Computed values

crystal  space group  system  method  remark  result  expt.
Al2NP  P3m1, #156  +1% biaxial strain in the (0001) plane  RPBE+D3  -  theoretical bandgap energy 0.00 eV  -
Eu3FeO  Pm-3m, #221  -  DFT-PBEsol  -  total magnetic moment per atom 4.72 Bohr magnetons per atom  -
hexagonal molybdenum monophosphide  -  +0.8% uniaxial strain along [11-20]  DFT-PBE  -  V/N 14.6 Å³ per atom  unstrained MoP (P-6m2): volume 14.35 Å³/atom (diffraction)
ordered In0.75Al0.25Bi  P3m1, #156  -  MACE-MPA-0+D3(BJ) (machine-learned potential)  -  formation energy per atom 0.12 eV atom⁻¹  -
NiBr2 (nickel dibromide)  P-3m1, #164  at 3 GPa  DFT-r2SCAN  -  theoretical bandgap energy 1.63 eV  NiBr2 (R-3m) at ambient pressure: band gap 3.5 eV (single crystal, 100 K, photoconductivity)
MgCdTe2  P3m1  -  MACE-MPA-0+D3(BJ) (machine-learned potential)  -  V/N 34.2 Å³ per atom  -
SrC2N2S2  C2/c, #15  -1.6% uniaxial strain along [010]  DFT-PBE  -  theoretical minimum direct band gap 3.738 eV  -
InGa3As2Sb2  Cmm2, #35  +2% biaxial strain in the (001) plane, other dimensions held  DFT-PBE  without LO-TO splitting  highest Γ-point phonon frequency 209 cm-1  -
HfSiC2  P3m1  -  DFT-r2SCAN  -  theoretical bandgap energy 1.18 eV  -
Rh (metallic rhodium)  Fm-3m, #225  -  DFT-PBE  -  C44 182.1 GPa; Poisson's ratio (Voigt–Reuss–Hill average) 0.251; polycrystalline longitudinal sound velocity 6.127 km s⁻¹; transverse sound velocity vt of the polycrystalline aggregate 3.531 km s⁻¹; elastic Debye temperature θD 482.0 K  C44 184 GPa (fcc, 300 K), Poisson's ratio 0.26 (fcc, 298 K, annealed), longitudinal speed of sound 6194 m/s, or 6.194 km/s (fcc), transverse speed of sound 3470 m/s, Debye temperature 480 K (low-temperature value)
Ti3GeO8  Cm, #8  -3% biaxial strain in the (100) plane  DFT-PBEsol  -  maximum first-shell bond length around titanium 2.077 Å; strain along the (100) plane normal 4.359 %  -
AgCu2In  F-43m, #216  at 6 GPa  DFT-r2SCAN  -  V/N 14.8 Å³ per atom  -
L21 MnNi2Si  -  -  DFT-r2SCAN  -  electronic density of states near the Fermi level (within about 0.2 eV) 0.516 states/eV per atom; average band velocity magnitude at EF 5.218 10⁵ m/s; near-EF spin polarization -24.98 %; maximum atom-resolved spin moment 3.681 μ_B  -
PbO (plumbous oxide)  -  2D sheet, +2.4% uniaxial strain in its plane, at right angles to a shortest lattice vector, other dimensions held  DFT-PBE  -  ionization potential 4.70 eV  -
ZrI4  P2/c  -  DFT-HSE06  -  theoretical minimum direct band gap 2.604 eV  -
Cd2PCl  P3m1  -  PET-OMat-S (machine-learned potential)  -  C44 5.64 GPa; Poisson's ratio (Voigt–Reuss–Hill average) 0.321; polycrystalline longitudinal sound velocity 3.046 km s⁻¹; transverse sound velocity vt of the polycrystalline aggregate 1.565 km s⁻¹; elastic Debye temperature θD 168.9 K  -